DFT results

* Bi₂O₂S [I4/mmm]: PBEsol volume per atom 17 A^3/atom
* SrPbZrTiO₆ [I4̄]: r2SCAN volume per atom 13 A^3/atom
* TiAuAg2 [P4/mmm]: EAM (force field) volume per atom 18 A^3/atom
* ordered InAs₀.₇₅P₀.₂₅ [Cm]: PBE volume per atom 29 A^3/atom
* ordered ZrSe₁.₂₅S₀.₇₅ [P1]: r2SCAN+D3(BJ) volume per atom 22 A^3/atom
* AlBCO [P3m1]: rev-vdW-DF2 volume per atom 10 A^3/atom
* Hg₃S₂Se [I4̄m2]: Stillinger-Weber (force field) volume per atom 26 A^3/atom
* orthorhombic InS: r2SCAN+D3(BJ)-ATM volume per atom 24 A^3/atom [measured: volume = 23.29 Å³/atom (diffraction)]
* Co₅NiP₃ (cobalt nickel phosphide) [Amm2]: PET-OMat-S (machine-learned potential) volume per atom 11 A^3/atom
* AgO (silver oxide) [I4₁/a]: PBEsol volume per atom 13 A^3/atom [measured: volume = 13.31 Å³/atom (diffraction)]
* Li₃Cd intermetallic [Pm3̄m]: PBE volume per atom 19 A^3/atom
* beta-InSe: rVV10 volume per atom 31 A^3/atom
* Ce2ZrO6 [P-3m1]: PBEsol volume per atom 12 A^3/atom
* Rb2SnI6 [Fm-3m]: PBEsol volume per atom 42 A^3/atom [measured: volume = 43.36 Å³/atom (diffraction)]
* CSi₃ [P3m1]: GFN1-xTB (tight binding) volume per atom 16 A^3/atom
* Ca₂P (calcium phosphide) [R3̄m]: PBE volume per atom 35 A^3/atom